Within PBE, cubic lead titanate [Pm3̄m, no. 221] is found to have a volume of 12.5 Å³/atom. As measured, PbTiO3 (P4mm) has a volume of 12.68 Å³/atom (298 K, diffraction).